Calculated properties

Calculations on PbSiBi2 in R3m with rVV10 yield a D(E) averaged from about 0.2 eV below to about 0.2 eV above EF of 0.483 states/eV per atom and an average Fermi velocity of 6.523 10⁵ m/s. Calculations on ordered Sn0.5Ge0.5STe in Pm with PBE+D3 (remark: doubtful: this method may have relaxed the cell to another structure than the given one) yield a ΔHf of -0.13 eV atom⁻¹. Calculations on ScB3P4 in Amm2 (on the lattice of AlB3P4) with rVV10 yield a D(E) averaged from about 0.4 eV below to about 0.4 eV above EF of 0.198 states/eV per atom. With DFT-PBE, we obtain for ZnSiN2 in R3m (-1.6% biaxial strain in the (0001) plane) a lattice strain Δd/d0 of the (0001) planes of 0.782 %. With PW91, we obtain for GaB3P4 in Amm2 (Ima2 order) (remark: doubtful: it includes the strain energy of another functional's geometry) an energy relative to the ordered P-43m structure of 8.889 meV per atom. Calculations on hcp Co in P63/mmc with DFT-r2SCAN yield a magnetic moment per atom of 1.71 Bohr magnetons per atom. Measurements on it find a saturation moment per atom of 1.72 μB (bulk). Calculations on VSnGe2 in P-4m2 (on the lattice of SnSiGe2) with PW91 yield a D(E) averaged from about 0.2 eV below to about 0.2 eV above EF of 0.705 states/eV per atom, an average Fermi velocity of 2.335 10⁵ m/s, a spin polarization around the Fermi energy of 80.62 % and a largest local spin magnetic moment μ_spin of 1.335 Bohr magnetons. Calculations on K4Ag2AsBi in Amm2 (-1.5% biaxial strain in the (001) plane) with HSE06@PBE yield a theoretical smallest valence-to-conduction band gap at the same k-point of 1.876 eV. With DFT-r2SCAN, we obtain for wurtzite magnesium telluride (+0.5% biaxial strain in the (0001) plane) a harmonic mean of the directional hole effective masses of 0.510 m_e, an elastic strain energy of 0.331 meV per atom and an average in-plane stress (tensile positive) of 0.336 GPa. Calculations on RbNa2CrO3 in Pnma with DFT-r2SCAN yield a largest local spin magnetic moment μ_spin of 2.870 Bohr magnetons. Calculations on Hf2ZrCN2 in I4/mmm with DFT-r2SCAN (remark: doubtful: it includes the strain energy of another functional's geometry) yield a ΔHf of -1.74 eV atom⁻¹. With DFT-PBE, we obtain for Hf2CuLaO6 in P4/mmm (remark: without LO-TO splitting) an ω_max(Γ) of 753 cm⁻¹. With DFT (LDA), we obtain for ordered InSb0.25As0.75 in Cmmm a V/N of 23.4 Å³ per atom. With HSE06@PBE, we obtain for 4H-silicon carbide (at 10 GPa) a theoretical energy band gap of 3.19 eV. In experiments on SiC (4H, P63mc) at ambient pressure, the band gap is 3.2 eV (298 K). With DFT (LDA), we obtain for PbSiCSn in P3m1 (at 0.5 GPa) (remark: doubtful) a D(E) averaged from about 0.2 eV below to about 0.2 eV above EF of 0.311 states/eV per atom. With SevenNet-l3i5 (machine-learned potential), we obtain for InAg3Au in R3m a modulus of rigidity (Hill average) of 7.63 GPa, an aggregate Young's modulus Y (VRH) of 22.15 GPa, a C11 of 86.09 GPa, a C12 of 77.18 GPa, a C13 of 65.54 GPa and a C33 of 106.6 GPa. Calculations on anti-Ruddlesden-Popper Ba4Sb2O with DFT-PBEsol yield a theoretical density of 5.382 g/cm³, a mean NN distance of 3.000 Å, a unit-cell parameter a of 5.251 Å, a unit-cell parameter c of 18.10 Å and an avg. 1NN shell distance (Ba site) of 2.778 Å. As measured, Ba4Sb2O (I4/mmm) has a = 5.116, c = 17.946 Å (diffraction). Calculations on ordered Si0.5Ge0.5 in P63/mmc with SCAN yield an average Fermi velocity of 12.04 10⁵ m/s and a structural energy difference relative to the P3m1 form of 407.4 meV per atom. With PET-OMat-S (machine-learned potential), we obtain for cubic cesium lead chloride a V/N of 37.7 Å³ per atom. When it is measured, the volume is 35.22 Å³/atom (diffraction). With DFT-HSE06, we obtain for beta-indium monoselenide in P63/mmc a theoretical smallest valence-to-conduction band gap at the same k-point of 1.125 eV. Experimentally, it has a band gap of 1.34 eV (single crystal, 17 K, optical absorption edge). With GW (G0W0 from PBEsol), we obtain for NaNbSe2 in P63/mmc (-1.2% biaxial strain in the (0001) plane) a theoretical smallest valence-to-conduction band gap at the same k-point of 1.569 eV. With DFT-r2SCAN, we obtain for Sc3BN4 in Cmc21 a lowest zone-center optical phonon frequency (negative if imaginary) of -377.0 cm⁻¹, an orientationally averaged electronic relative permittivity εr,∞ of 7.137 and an isotropically averaged refractive index n(λ → ∞) of 2.671. Calculations on barium disilicide in P6/mmm (at 0.5 GPa) with PW91+SOC yield a D(E) averaged from about 0.2 eV below to about 0.2 eV above EF of 0.583 states/eV per atom. With rev-vdW-DF2, we obtain for copper gallium oxide in Cmc21 (+1% biaxial strain in the (001) plane) an elastic strain energy of 1.350 meV per atom and an average in-plane stress (tensile positive) of 1.988 GPa. With Stillinger-Weber (force field), we obtain for ordered ZnSe0.5Te0.5 in R3m a C44 of 28.31 GPa, a ν_VRH of 0.316, a speed of sound (longitudinal, polycrystalline) of 4.722 km s⁻¹, a polycrystalline transverse sound velocity of 2.448 km s⁻¹ and an elastic-constant Debye temperature TD of 276.6 K. Calculations on HgPbO3 in R32 with AM05 (remark: doubtful) yield a D(E) averaged from about 0.2 eV below to about 0.2 eV above EF of 0.131 states/eV per atom. Calculations on ordered CdSe0.25Te0.75 in Cm (+2.4% biaxial strain in the (100) plane) with mBJ yield a theoretical smallest valence-to-conduction band gap at the same k-point of 1.502 eV. With DFT-r2SCAN, we obtain for PbFeLa3O8 in Cmcm a largest local spin magnetic moment μ_spin of 3.930 Bohr magnetons. Calculations on HfTi3CrN5 in I4mm with DFT (LDA) yield a magnetic moment per atom of 0.24 Bohr magnetons per atom. With DFT-PBEsol, we obtain for KLaZr2Se6 in P4/mmm (at 4.5 GPa) a V/N of 25.9 Å³ per atom. Calculations on ordered KCl0.5Br0.5 in R-3m with DFT-PBEsol (remark: doubtful) yield a harmonic mean of the directional hole effective masses of 1.621 m_e. Calculations on ordered AgTa0.5Nb0.5O3 in R-3 with DFT-PBE yield a ΔHf of -1.94 eV atom⁻¹.